Simulation summary

MgCdZn2O4 [Cm]; PBE; electron effective mass 0.17 mₑ
Ge4H, 2D form, with Br for the outermost H; PBE; work function 5.38 eV
Ga2Al3As5 [Cm], neutral Al vacancy (site 2 of 3), 30-atom cell, from the pure elements; LDA (remark: doubtful: it includes the strain energy of another functional's geometry); defect formation enthalpy ΔHf 3.89 eV
CaCdGeP2 [P63mc], Sc substituting for Ca, 1 in 8; PBEsol; unit-cell parameter a 3.943 Å; cell parameter along the c axis 16.59 Å; average nearest-neighbor distance at the 6-coordinate dopant site 2.797 Å; ΔV_atom/V_atom -1.334 %
GaInAl2O6 [R3]; SevenNet-l3i5+D3(BJ) (machine-learned potential); mean atomic volume 9.8 Å3/atom
rock salt HfN(001) slab, 9.0 Å film; PBEsol; D(E) averaged from about 0.2 eV below to about 0.2 eV above EF 0.430 states/eV per atom
InGaAlAs3 [Cm], (010) surface, 4.2 Å film; PBE; electron affinity χ 3.59 eV
SbAsO4 [P21/m], 2D form, 1 layer; r2SCAN+D3(BJ); computed smallest direct gap 4.300 eV
tetragonal SnO, 2D form, 3 layers; RPBE+D3; electron affinity χ 3.67 eV [measured: SnO (P4/nmm): electron affinity 3.8 eV (printed film about 4 nm thick, UPS)]
GaPtCa(010) slab [Pnma], 4.4 Å film; LDA (remark: doubtful: it includes the strain energy of another functional's geometry); surface energy per unit area 1.19 J m-2
AlMo4S8 [I-4m2], antimony replacing sulfur (3-fold site), 1 in 16; PBEsol; substitutional energy 2.38 eV
PtPdGeSi [Pm]; r2SCAN; D(E) averaged from about 0.4 eV below to about 0.4 eV above EF 0.269 states/eV per atom
TiSi2O6 [C2], phosphorus replacing oxygen (site 3 of 3), 1 in 24; HSE06 (remark: doubtful); computed widest band gap in the vicinity of the Fermi level 2.312 eV
Nb4TaN5 [Amm2]; PBE; D(E) averaged from about 0.4 eV below to about 0.4 eV above EF 0.115 states/eV per atom
InAlTi6N2 [P4/mmm]; PBE; D(E) averaged from about 0.4 eV below to about 0.4 eV above EF 0.981 states/eV per atom; Ti3AlN–Ti3InN mixing energy (Pm-3m endmembers as reference) 0.085 meV/atom
LaCeTe6 [Amm2], 2D form, 1 layer; PBE+D3(BJ); highest spin moment of any atom 0.469 Bohr magnetons
ZnHgCdS3(11-20) slab [P3m1], 8.0 Å film; MACE-MPA-0 (machine-learned potential); surface energy per unit area 0.23 J m-2
β-Ga2O3; LDA; mean atomic volume 10.4 Å3/atom [measured: volume 10.44 Å³/atom (273 K, diffraction)]
orthorhombic MgSiN2(010) slab, 9.7 Å film; optB88-vdW; ionization potential (IP) 5.59 eV
zinc-blende CdS [F-43m], (110) surface, 8.4 Å film; PBE; surface energy per unit area 0.34 J m-2
Al3Ni(11-20) slab [R-3m], 4.3 Å film; PBEsol; computed band gap 0.00 eV [measured: bulk Al3Ni (Pnma): band gap 0 eV (metallic, no gap)]
hexagonal GeSb4Te7, tin replacing antimony (site 2 of 2), 1 in 12; rev-vdW-DF2; unit-cell parameter a 4.289 Å; cell parameter along the c axis 23.73 Å; average nearest-neighbor distance at the 6-coordinate dopant site 3.140 Å; ΔV_atom/V_atom -0.455 %
Ge3Si(10-10) slab [P63mc], 13.6 Å film, hydrogen-capped; rSCAN; electron affinity χ 3.62 eV
CuAu-ordered Ga2SbAs [P-4m2]; LDA; K0 64 GPa